DFT results

According to DFT (PBEsol), VMoN2 (space group P-3m1) (+3% biaxial strain in the (0001) plane, other dimensions held) (remark: without LO-TO splitting) has a maximum zone-center phonon frequency (no LO-TO splitting) of 585 cm^-1.
According to DFT (PBEsol), B20 cobalt monosilicide (ε_biax = -0.5% in the (001) plane) (remark: without LO-TO splitting) has a maximum zone-center phonon frequency (no LO-TO splitting) of 447 cm^-1. When unstrained CoSi (B20 cubic, P213) is measured, the highest zone-centre phonon is 423.4 cm⁻¹ (single crystal, 40 K, inelastic neutron scattering).
According to vdW-DF-cx, InGaAsSb (space group R3m, #160) (remark: without LO-TO splitting) has a maximum zone-center phonon frequency (no LO-TO splitting) of 239 cm^-1.
According to PET-OMAD-S (machine-learned potential), LiKTe2 (space group P63/mmc, #194) (P = 2 GPa) (remark: without LO-TO splitting) has a maximum zone-center phonon frequency (no LO-TO splitting) of 212 cm^-1.
At the PET-OMat-S (machine-learned potential) level, an ultrathin sheet of BiHfCl (remark: without LO-TO splitting) shows a maximum zone-center phonon frequency (no LO-TO splitting) of 257 cm^-1.
According to revPBE+D3(BJ), B1 lanthanum monoarsenide (uniaxially strained by +1% along [111], zero transverse strain) (remark: without LO-TO splitting) has a maximum zone-center phonon frequency (no LO-TO splitting) of 142 cm^-1.
According to PET-OMAD-S (machine-learned potential), cubic tricesium antimonide (space group Fm-3m, #225) ((110) biaxial strain, ε_∥ = +2.4%, ε_⊥ = 0) (remark: without LO-TO splitting) has a maximum zone-center phonon frequency (no LO-TO splitting) of 71 cm^-1.
According to DFT (PBEsol), AlTlO2 (space group Fd-3m, #227) (fixed CsAlO2 cell) (remark: without LO-TO splitting) has a maximum zone-center phonon frequency (no LO-TO splitting) of 902 cm^-1.
At the CHGNet 0.3.0 (machine-learned potential) level, MoRe2O9 (space group Cmmm, #65) (remark: without LO-TO splitting) shows a maximum zone-center phonon frequency (no LO-TO splitting) of 727 cm^-1.
At the PET-OMat-S (machine-learned potential) level, AlYN2 (space group P3m1, #156) (remark: without LO-TO splitting) shows a maximum zone-center phonon frequency (no LO-TO splitting) of 737 cm^-1.
According to r2SCAN meta-GGA, Na2WO4 (sodium wolframate) (space group Cmcm, #63) (remark: without LO-TO splitting) has a maximum zone-center phonon frequency (no LO-TO splitting) of 955 cm^-1. When Na2WO4 (cubic spinel, Fd-3m) is measured, the highest zone-centre phonon is 925 cm⁻¹ (powder, 300 K, Raman spectroscopy).
At the r2SCAN meta-GGA level, ThAu2 (space group P6/mmm) (remark: without LO-TO splitting) shows a maximum zone-center phonon frequency (no LO-TO splitting) of 143 cm^-1.
At the PET-MAD-S 1.6 (machine-learned potential) level, Zr2HfCN2 (space group I4/mmm) (remark: without LO-TO splitting) shows a maximum zone-center phonon frequency (no LO-TO splitting) of 555 cm^-1.
According to DFT (PBEsol), BaLiAs (space group P-6m2, #187) (ε_biax = -2.4% in the (0001) plane) (remark: without LO-TO splitting) has a maximum zone-center phonon frequency (no LO-TO splitting) of 397 cm^-1.
At the DFT (PBE) level, a sheet of WMoS4 (+1% biaxial strain in its plane) (remark: without LO-TO splitting) shows a maximum zone-center phonon frequency (no LO-TO splitting) of 442 cm^-1.
At the PET-OMat-S (machine-learned potential) level, AlScLa2O6 (space group P4/mmm, #123) (remark: without LO-TO splitting) shows a maximum zone-center phonon frequency (no LO-TO splitting) of 725 cm^-1.